Experiment gives unstrained HgLa (Pm-3m) a volume of 28.85 Å³/atom (diffraction). At the GGA-PBEsol level, B2 HgLa (+3% (001) biaxial strain) shows an atomic volume of 28.6 Å^3/atom.

At the PET-OMat-S (machine-learned potential) level, ReSn2TaS8 (#10) (remark: doubtful: it includes the strain energy of another functional's geometry) shows an enthalpy of formation of -0.46 eV per atom.